CdZnSSe in P3m1, same cell size and shape as HgZnSSe by HSE06+D3(BJ) → theoretical band gap Eg 1.8 eV; vs experimental value: Cd0.5Zn0.5S0.5Se0.5 (wurtzite, P63mc): band gap 2.45 eV (film, 300 K, optical transmission)
ordered Si0.5Sn0.5 in Imm2 by PBE0 → theoretical band gap Eg 0.9 eV
Sc3In3AlN7 in Cm, (001) biaxial strain, ε∥ = +3%, ε⊥ = 0 by mBJ → theoretical band gap Eg 2.1 eV
Si3Ge2Sn in P3m1, (10-10) biaxial strain, ε∥ = +2.4%, ε⊥ = 0 by LAK (remark: doubtful: so small a gap may close between the k-points) → theoretical band gap Eg 0.0 eV